{"compound": "K2Ba4Zn5Sn29", "space_group": "#146", "method": "r²SCAN+rVV10", "atomic volume [Å³ per atom]": 32.3}
{"compound": "MgSiTe5", "space_group": "#82", "method": "r²SCAN+rVV10", "atomic volume [Å³ per atom]": 32.0}
{"compound": "PdSiSe", "space_group": "Pca21", "method": "r²SCAN+rVV10", "atomic volume [Å³ per atom]": 17.7}
{"compound": "K2BiIrO6", "space_group": "#225", "method": "DFT-r2SCAN", "atomic volume [Å³ per atom]": 14.8}
{"compound": "NiMnPt2O6", "space_group": "#65", "method": "r²SCAN+U", "atomic volume [Å³ per atom]": 10.9}
{"compound": "CaCu2Al", "space_group": "P63/mmc", "method": "DFT-r2SCAN", "atomic volume [Å³ per atom]": 19.1}
{"compound": "BiZr2O2", "space_group": "#139", "method": "DFT-r2SCAN", "atomic volume [Å³ per atom]": 16.3}
{"compound": "GeS2", "space_group": "C2/c", "method": "optB86b-vdW", "atomic volume [Å³ per atom]": 24.7, "expt.": "GeS2 (I-42d): volume = 22.88 Å³/atom (diffraction)"}
{"compound": "NbMnB4", "space_group": "#71", "method": "DFT-r2SCAN", "atomic volume [Å³ per atom]": 8.9}
{"compound": "LuScO3", "space_group": "#185", "method": "DFT-r2SCAN", "atomic volume [Å³ per atom]": 12.9}
{"compound": "ErZr3Ru4", "space_group": "#229", "method": "r²SCAN+U", "atomic volume [Å³ per atom]": 17.7}
{"compound": "orthorhombic WO3", "space_group": "#60", "method": "DFT-HSE06", "atomic volume [Å³ per atom]": 13.9, "expt.": "WO3 (P21/c): volume = 13.22 Å³/atom (diffraction)"}
{"compound": "Ti2CN", "space_group": "#123", "method": "DFT-r2SCAN", "atomic volume [Å³ per atom]": 9.8}
{"compound": "AgCr(SeO3)2", "space_group": "#148", "method": "DFT-r2SCAN", "atomic volume [Å³ per atom]": 12.9}
{"compound": "PoS2", "space_group": "#166", "method": "r²SCAN+D4", "atomic volume [Å³ per atom]": 26.8}
{"compound": "Sb3AsO6", "space_group": "R-3m", "method": "r²SCAN+rVV10", "atomic volume [Å³ per atom]": 16.8}
{"compound": "Na5Mg3SbN", "space_group": "#99", "method": "DFT-r2SCAN", "atomic volume [Å³ per atom]": 28.1}
{"compound": "V2RuSi", "space_group": "Ama2", "method": "DFT-r2SCAN", "atomic volume [Å³ per atom]": 12.7}
{"compound": "CsRb5BaSi8O20", "space_group": "#6", "method": "DFT-r2SCAN", "atomic volume [Å³ per atom]": 16.8}
{"compound": "fluorite-type BiO2", "method": "DFT-r2SCAN", "atomic volume [Å³ per atom]": 13.5, "expt.": "BiO2 (P21/m): volume = 23.80 Å³/atom (298 K, diffraction)"}
{"compound": "HgCd2BeTe4", "space_group": "#121", "method": "r²SCAN+rVV10", "atomic volume [Å³ per atom]": 31.0}
{"compound": "Cs2SnCl4", "space_group": "#139", "method": "r²SCAN+rVV10", "atomic volume [Å³ per atom]": 37.0}
{"compound": "Tb2Al", "space_group": "#140", "method": "DFT-PBEsol", "atomic volume [Å³ per atom]": 25.7}
{"compound": "Ag3Au3Ta2Te8", "space_group": "#160", "method": "r²SCAN+rVV10", "atomic volume [Å³ per atom]": 31.1}
{"compound": "IrAsS", "space_group": "Pbca", "method": "r²SCAN+rVV10", "atomic volume [Å³ per atom]": 16.5}
{"compound": "ReAl2Si", "space_group": "#136", "method": "DFT-r2SCAN", "atomic volume [Å³ per atom]": 17.7}
{"compound": "CuAuGaAlTe4", "space_group": "I-4", "method": "r²SCAN+rVV10", "atomic volume [Å³ per atom]": 28.2}
{"compound": "Mn2Ru4N", "space_group": "P-3m1", "method": "DFT-r2SCAN", "atomic volume [Å³ per atom]": 12.2}
{"compound": "Fe3Ni", "space_group": "#123", "method": "DFT-r2SCAN", "atomic volume [Å³ per atom]": 11.6}
{"compound": "TeSe4", "space_group": "#9", "method": "r²SCAN+D4", "atomic volume [Å³ per atom]": 32.9}
{"compound": "MgNb2Be2Ge2", "space_group": "#71", "method": "DFT-PBEsol", "atomic volume [Å³ per atom]": 14.8}
{"compound": "La4Ti3O12", "space_group": "#155", "method": "r²SCANh", "atomic volume [Å³ per atom]": 12.3, "expt.": "La4Ti3O12 (R-3): volume = 12.33 Å³/atom (diffraction)"}